Calculated properties

At the PBE0@PBE level, ordered GeS₀.₅Se₀.₅ in Pmc2₁ ((001) plane strained biaxially by +3%) shows a computed lowest direct bandgap of 2.443 eV. As measured, unstrained GeS0.5Se0.5 (alloy, Pnma) has a smallest direct gap of 1.38 eV (polarised absorption and photoreflectance).